First-principles data

DFT-HSE06 gives monoclinic RbAuI₂Br₂ (P2₁/c) a theoretical band gap of 1.63 eV.

DFT-HSE06 predicts that monoclinic Bi₂MnCl₈ (C2/m) has a theoretical band gap of 3.47 eV.

DFT-HSE06 predicts that KLiThTe3 (Cmcm) has a theoretical band gap of 2.14 eV.

r2SCAN+rVV10 predicts that tetragonal Rb₄CrSe₄ (P4₂/nmc) has a theoretical band gap of 0.98 eV.

DFT-HSE06 gives orthorhombic K₂CaH₃F (Immm) a theoretical band gap of 4.43 eV.

DFT-HSE06 gives monoclinic Cr(BF₄)₂ (C2/m) a theoretical band gap of 4.27 eV.

DFT-HSE06 predicts that monoclinic K₂Ac₂US₆ (C2/m) has a theoretical band gap of 2.77 eV.

DFT-HSE06 predicts that monoclinic Ti₂MoS₄ (C2/m) has a theoretical band gap of 0.58 eV.

DFT-HSE06 gives monoclinic KLuBeF₆ (P2₁/m) a theoretical band gap of 9.81 eV.

DFT-r2SCAN gives CeThIr2P2 (P-3m1) a theoretical band gap of 0.00 eV.

r2SCAN+U gives rhombohedral FeCr(PO₄)₂ (R3) a theoretical band gap of 2.11 eV.

DFT-HSE06 gives orthorhombic LiBaSbSe₃ (Pbam) a theoretical band gap of 2.21 eV.

DFT-HSE06 gives Sr3S2Cl2 (C2/m) a theoretical band gap of 4.27 eV.

DFT-HSE06 gives monoclinic Tl₂Sc₂SnS₆ (C2/m) a theoretical band gap of 1.22 eV.

r2SCAN+U predicts that monoclinic V(BF₄)₂ (C2/c) has a theoretical band gap of 3.96 eV.

DFT-HSE06 predicts that orthorhombic Zn₇P₁₀ (Fdd2) has a theoretical band gap of 2.11 eV.

DFT-HSE06 gives orthorhombic palladium diselenide (Pnnm) a theoretical band gap of 0.00 eV. Experiment gives PdSe2 (layered pentagonal, Pbca) a band gap of 0.49 eV (300 K, photoconductor spectral response).

DFT-HSE06 gives I-copper(I) tetrathiomolybdate (I4̄2m) a theoretical band gap of 1.89 eV.

DFT-HSE06 predicts that Zr2TiS6 (C2/m) has a theoretical band gap of 1.30 eV.

DFT-HSE06 gives orthorhombic FrLuMnSe₃ (Cmcm) a theoretical band gap of 3.06 eV.

DFT-HSE06 gives cubic Nd₃Au₃Bi₄ (I4̄3d) (remark: 4f levels left out) a theoretical band gap of 0.76 eV.

DFT-HSE06 predicts that cubic La₃In₂Ga₃O₁₂ (Ia3̄d) has a theoretical band gap of 4.55 eV.

DFT-HSE06 predicts that CuMn4AlSe8 (F-43m) has a theoretical band gap of 0.00 eV.

DFT-HSE06 predicts that monoclinic CsAgZnCl₄ (P2₁/m) has a theoretical band gap of 4.55 eV.